Computed values

LDA run on NbSSe (space group P3̄m1, #164), atomically thin sheet, thickness of 3 layers (remark: doubtful) finished: E_vac − EF = 6.13 eV
PBE run on AlTaO₄ (aluminium tantalate) (space group P2/c, #13), (001) face, 7.4 Å thick film finished: avg. NN distance rNN = 1.877 Å, vertical distance between the film's topmost and bottommost nuclei = 6.573 Å, closest atom–atom distance = 1.844 Å
HSE06 run on SnPN₃ (space group Amm2, #38) finished: calculated bandgap energy = 2.66 eV
PBE0@PBE run on CuPt-ordered InAlP2 (space group R3m), (11-20) surface, 4.0 Å film finished: calculated bandgap energy = 3.43 eV [experimental value: In0.5Al0.5P (zincblende random alloy, F-43m): smallest direct gap = 2.6 eV (film, low-temperature optical absorption)]
PBEsol run on PbSbS₂Br (space group C2/m, #12), (100) face, 13.7 Å thick film finished: ionization potential (IP) = 5.30 eV
PBEsol run on Si₃CGe₂ (space group Cm, #8), boron substituting for carbon (site 2 of 2), site fraction 1/6 finished: density of states within about 0.4 eV of the Fermi energy = 0.096 states/eV per atom
WC run on Zn₅SSe₂Te₂ (space group Cm, #8) finished: calculated widest DOS gap near the Fermi level EF = 0.517 eV, calculated occupied-unoccupied gap = 0.517 eV
PET-MAD-S 1.6+D3(BJ) (machine-learned potential) run on InBiSb₂Se₂Te₄ (space group Pm, #6) finished: bulk modulus K = 30 GPa
r2SCAN run on In₃AsSb₂ (space group P3̄m1, #164), (112̄0) face, 4.1 Å thick film finished: calculated bandgap energy = 0.00 eV
PBEsol run on PtCuAl₄ (space group I422, #97), tin substituting for aluminum, site fraction 1/16 finished: density of states within about 0.4 eV of the Fermi energy = 0.350 states/eV per atom
WC run on Sb4SeS5 (space group P21/m) finished: calculated widest DOS gap near the Fermi level EF = 1.002 eV, calculated occupied-unoccupied gap = 1.002 eV
PET-OMat-S (machine-learned potential) run on FeCoPd₂ (space group Pmmm, #47) (remark: without LO-TO splitting) finished: highest-frequency Γ mode without LO–TO splitting = 227 cm⁻¹
PBE run on TaSiC₂ (space group R3m, #160), aluminum substituting for silicon, site fraction 1/7 finished: a-axis lattice constant = 3.241 Å, length of lattice vector c = 16.59 Å, average distance from the dopant site to its 4 nearest neighbors = 2.067 Å, relative change in volume per atom = 1.039 %
vdW-DF-cx run on W2S3Se (space group Pm), sheet, 1 layer (remark: doubtful) finished: ionization potential (IP) = 5.95 eV
rev-vdW-DF2 run on Ge3SSeTe (space group Cm), (010) surface, 4.0 Å film finished: electron affinity = 4.28 eV
optB88-vdW run on sudburyite (PdSb) (space group P63/mmc), (11-20) surface, 6.1 Å film finished: density of states within about 0.2 eV of the Fermi energy = 0.630 states/eV per atom
HSE06@PBE run on KNbO3 (space group Pm-3m) (remark: doubtful: the result may have an error that comes from the set-up or the analysis) finished: calculated bandgap energy = 3.44 eV
EAM (force field) run on Fe2Ni3 (space group C2/m) finished: wavenumber of the lowest-lying optical phonon at the Brillouin zone centre (negative if imaginary) = 209.7 cm⁻¹
PBEsol run on WAs₂ (tungsten diarsenide) (space group C2/m, #12), (100) face, 16.0 Å thick film (remark: doubtful: it includes the strain energy of another functional's geometry) finished: E_surf = 1.36 J/m^2
r2SCAN run on YSc₂Al₂GaN₆ (space group C2, #5) finished: hole effective mass (harmonic mean over directions) = 0.472 m0, ΔE_mix vs. C2 YSc₄GaN₆ and C2 YAl₄GaN₆ = 58.99 meV per atom
PBE run on YSc₂AlN₄ (space group C2/m, #12), (010) face, 8.0 Å thick film finished: ionization potential (IP) = 3.39 eV
PBEsol run on Sn₄Ge₇Si (space group P3m1, #156), neutral silicon-on-germanium antisite defect (site 7 of 7), relative to the pure elements, supercell of 36 atoms finished: formation enthalpy = 0.21 eV
SevenNet-0 (machine-learned potential) run on Li3AgC2O6 (space group P1) finished: mean atomic volume = 11.5 A^3/atom
PBE run on GeSiO₄ (space group Pmn2₁, #31), (010) face, 17.3 Å thick film finished: ionization potential (IP) = 8.29 eV
r2SCAN run on SbAs (antimony arsenide) (space group R3m, #160), (112̄0) face, 14.2 Å thick film finished: E_surf = 0.55 J/m^2
PBE run on In₃AlP₄ (space group I4̄2m, #121) finished: calculated bandgap energy = 1.10 eV [experimental value: In3AlP4 (alloy, P63mc): band gap = 2.05 eV (nanostructure, 300 K, cathodoluminescence)]
r2SCAN run on Mg₃ZnSe₃S (space group Amm2, #38) (remark: doubtful: it includes the strain energy of another functional's geometry) finished: ΔE_mix vs. Cmmm Mg₃ZnS₄ and Cmmm Mg₃ZnSe₄ = 6.767 meV per atom
PBE run on defect chalcopyrite cadmium indium telluride (remark: doubtful) finished: static k value = 13.2
SevenNet-0 (machine-learned potential) run on Li₂TeO₄ (lithium tellurate) (space group Cmcm, #63) finished: formation energy = -1.46 eV atom⁻¹
PBE run on Sc₃AlN₄ (space group R3̄m, #166), (112̄0) face, 4.7 Å thick film finished: E_vac − EF = 3.34 eV
PBE+D3(BJ) run on Hf₂P₃I₃ (space group Pm, #6), atomically thin sheet, 1 layer thick finished: avg. NN distance rNN = 2.620 Å, geometric thickness (center to center of the outermost atoms) = 6.509 Å, a-axis lattice constant = 3.814 Å, b-axis lattice constant = 5.854 Å
PBEsol run on GaNbO₄ (gallium orthoniobate) (space group Cmmm, #65), (010) face, 6.7 Å thick film finished: avg. NN distance rNN = 1.924 Å, vertical distance between the film's topmost and bottommost nuclei = 6.077 Å, closest atom–atom distance = 1.889 Å